Task: estimate the HSE result for rhombohedral FeTeBr (space group No. 160) (remark: not the ground state).
Answer: largest on-site spin moment 1.747 μB

Task: estimate the GGA-PBEsol result for cubic MoRhCoCu (space group No. 216) (remark: not the ground state).
Answer: largest on-site spin moment 0.792 μB

Q: What does GGA-PBEsol give for trigonal RbMgCrBr<sub>6</sub> (space group No. 149)?
A: The largest on-site spin moment is 2.888 μB.

Task: estimate the AM05+U result for hexagonal NpCl<sub>3</sub> (space group No. 176) (+1.5% uniaxial deformation along [0001], cell otherwise fixed).
Answer: largest on-site spin moment 4.043 μB, elastic strain energy 0.972 meV atom⁻¹ and uniaxial stress σ (positive in tension) 1.005 GPa

Q: What does HSE give for tetragonal HfVO<sub>4</sub> (space group No. 129)?
A: The largest on-site spin moment is 1.090 μB.

Task: estimate the TASK result for orthorhombic MoGa<sub>2</sub>SbO<sub>8</sub> (space group No. 65) (remark: not the ground state).
Answer: largest on-site spin moment 0.969 μB

Task: estimate the GGA-PBEsol result for tetragonal SrMnBi<sub>2</sub> (space group No. 119).
Answer: largest on-site spin moment 3.752 μB
Experimentally, SrMnBi2 (I4/mmm) has an ordered moment of 3.75 μB (for Mn, at 10 K, by neutron diffraction, on a single crystal).

Q: What does mBEEF give for BaVS3 (space group Pm-3m) (at 4 GPa) (remark: doubtful)?
A: The largest on-site spin moment is 1.269 μB.

Task: estimate the HSE result for trigonal MgMn<sub>7</sub>S<sub>4</sub>Se<sub>4</sub> (space group No. 156) (remark: not the ground state).
Answer: largest on-site spin moment 4.557 μB

Q: What does PBEsol+U give for CuMn2NbO6 (space group R3)?
A: The largest on-site spin moment is 4.600 μB.

Q: What does mTASK give for rhombohedral CeHI<sub>2</sub> (space group No. 160)?
A: The largest on-site spin moment is 0.986 μB.

Q: What does r²SCAN give for cubic HfCrRuAl (space group No. 216) (+2.4% (111) biaxial strain, out-of-plane dimension fixed)?
A: The largest on-site spin moment is 3.288 μB, the elastic strain energy is 21.82 meV atom⁻¹ and the average in-plane stress (σ<sub>xx</sub> + σ<sub>yy</sub>)/2 (tensile > 0) is 8.870 GPa.

Task: estimate the LAK result for tetragonal Sr<sub>2</sub>FeTaO<sub>6</sub> (space group No. 123) (biaxially strained by +3% in the (001) plane).
Answer: largest on-site spin moment 4.198 μB

Q: What does LDA give for monoclinic Mn<sub>2</sub>GeCl<sub>6</sub> (space group No. 12) (↑↑↓↓ spin order)?
A: The largest on-site spin moment is 4.433 μB and the E − E(FM start) is -13.46 meV per Mn atom.

Q: What does r²SCAN give for orthorhombic SrMnSn<sub>2</sub>O<sub>7</sub> (space group No. 40)?
A: The largest on-site spin moment is 2.950 μB.

Q: What does N12 give for Sc2CoNiO6 (space group P21/c)?
A: The largest on-site spin moment is 0.628 μB.